* Cu$_{2}$In$_{3}$ [No. 164], lattice fixed to that of Pd$_{2}$In$_{3}$: WC electronic density of states near the Fermi level (within about 0.2 eV) 0.413 states/eV per atom
* HgCN2 [P21/c]: r²SCAN+rVV10 lowest ω$_{opt}$(Γ) (< 0 if imaginary) 31.92 cm-1
* 3R-WSe$_{2}$ [No. 160]: r²SCAN+D3(BJ) energy difference ΔE with respect to the trigonal prismatic 2H phase 1.88 meV atom⁻¹
* Si$_{3}$C [No. 115], biaxially strained by +1.6% in the (001) plane: PBEsol+D3(BJ) electronic density of states near the Fermi level (within about 0.2 eV) 0.132 states/eV per atom, direction-averaged Drude plasma frequency 1.748 eV, in-plane Drude plasma frequency 1.902 eV, ρ$_{0λ}$ averaged over transport directions 78.79 10⁻¹⁶ Ω m², resistivity–mean free path product in the basal plane 67.50 10⁻¹⁶ Ω m², out-of-plane (c-axis) ρλ product 118.4 10⁻¹⁶ Ω m²
* CoPdSn$_{4}$ [No. 123]: hybrid DFT (HSE06) bulk modulus K 96 GPa
* SrAg$_{2}$Se$_{2}$ [No. 164]: optB88-vdW conduction-band effective mass 0.08 m_e
* TaTiSi [No. 69]: DFT (PBEsol) bulk resistivity at room temperature 28.2 μΩ-cm
* Si$_{3}$C$_{2}$ [No. 8], biaxially strained by -1.6% in the (001) plane: DFT (PBEsol) (remark: without LO-TO splitting) highest Γ-point phonon frequency 1002 cm-1
* MgO2 [Pa-3]: hybrid DFT (HSE06) calculated smallest valence-to-conduction band gap at the same k-point 6.328 eV [experiment: MgO2 (Pa-3): optical gap = 4.41 eV (nanostructure, UV-Vis absorption)]
* ScRuGa [No. 189]: DFT (PBEsol) cell volume per atom 15.9 Å³ per atom
* Ru$_{3}$CoNi$_{2}$ [No. 47]: DFT (PBEsol) cell volume per atom 11.9 Å³ per atom
* L12 TiPd$_{3}$, uniaxially strained by +3% along [111], zero transverse strain: OFR2 (remark: doubtful: the average over energy may be far from the value at the Fermi level itself, and can even change the other way) electronic density of states near the Fermi level (within about 0.2 eV) 0.537 states/eV per atom, average electron speed at the Fermi level 2.134 10⁵ m/s
* La$_{2}$MgZnN [No. 123], under an applied pressure of 1.5 GPa: rMS-RPBEl electronic density of states near the Fermi level (within about 0.2 eV) 0.718 states/eV per atom
* AlCu [No. 191]: AM05 electronic density of states near the Fermi level (within about 0.2 eV) 0.306 states/eV per atom
* Co$_{2}$PtNiAl$_{2}$ [No. 99]: vdW-DF2 electronic density of states near the Fermi level (within about 0.2 eV) 0.879 states/eV per atom, DOS spin polarization near E$_{F}$ -43.20 %, highest spin moment of any atom 1.337 Bohr magnetons
* PdAl$_{2}$ [No. 225], +4.5% [110]/[001] shear strain: rSCAN electronic density of states near the Fermi level (within about 0.2 eV) 0.368 states/eV per atom, average electron speed at the Fermi level 10.89 10⁵ m/s, energy relative to the unstrained structure 4.022 meV atom⁻¹, stress in shear 1.799 GPa
* CsScS$_{2}$ [No. 194]: TM m$_{h}$* (harmonic average over directions) 0.633 m_e
* ordered Hf$_{0.5}$Zr$_{0.5}$MoSi [No. 8]: DFT (PBEsol) bulk modulus K 189 GPa
* Sr$_{2}$CuO$_{3}$ [No. 71], biaxially strained by +2.4% in the (001) plane: PBEsol+DMFT largest persistent d-electron local moment in the paramagnet 0.109 Bohr magnetons, largest equal-time local magnetic moment of any d shell 0.750 Bohr magnetons, mass enhancement m*/m 1.480
* NiZn$_{5}$ [No. 155]: DFT (PBEsol) (remark: without LO-TO splitting) highest Γ-point phonon frequency 240 cm-1
* KAgO$_{2}$ [No. 15]: hybrid DFT (HSE06) cell volume per atom 20.1 Å³ per atom
* ordered Al$_{0.5}$Ga$_{0.5}$Se [No. 8]: r²SCAN+D3(BJ) enthalpy of formation -0.75 eV per atom
* MgRuIrAl [No. 216]: DFT (r2SCAN) electronic density of states near the Fermi level (within about 0.2 eV) 0.807 states/eV per atom, average electron speed at the Fermi level 5.426 10⁵ m/s, direction-averaged Drude plasma frequency 7.438 eV, ρ$_{0λ}$ averaged over transport directions 5.897 10⁻¹⁶ Ω m²
* BaSe [No. 225], lattice fixed to that of PbSe: B3LYP calculated smallest valence-to-conduction band gap at the same k-point 2.709 eV [experiment: unstrained BaSe (phase not stated): smallest direct gap = 3.66 eV (2 K, at X)]
* Fr2Ga2As2O [C2/m]: DFT (PBEsol) calculated smallest valence-to-conduction band gap at the same k-point 0.921 eV
* In3AlP4 [I-42m]: DFT (PBEsol) cell volume per atom 24.0 Å³ per atom
* TaIr$_{5}$ [No. 65], under biaxial strain of +1.5% in the (001) plane, other dimensions fixed: DFT (PBEsol) (remark: without LO-TO splitting) highest Γ-point phonon frequency 194 cm-1
* Li$_{9}$NTe$_{3}$ [No. 221]: DSH calculated smallest valence-to-conduction band gap at the same k-point 3.156 eV
* CsLiMgO$_{2}$ [No. 12]: DFT (r2SCAN) conduction-band effective mass 0.44 m_e
* CoNiCu [No. 99]: DFT-LDA net spin moment 0.69 μB per atom
* CoPt7 [I4/mmm]: MACE-MPA-0 (machine-learned potential) modulus of rigidity (Hill average) 74.21 GPa, polycrystalline Young's modulus (Hill) 203.1 GPa, elastic stiffness constant C$_{11}$ 326.3 GPa, elastic stiffness constant C$_{12}$ 226.5 GPa, elastic stiffness constant C$_{13}$ 221.7 GPa, elastic stiffness constant C$_{33}$ 325.7 GPa
* CoNi2Ga [P4/mmm], -1% uniaxial strain along [001]: DFT (r2SCAN) (remark: without LO-TO splitting) highest Γ-point phonon frequency 282 cm-1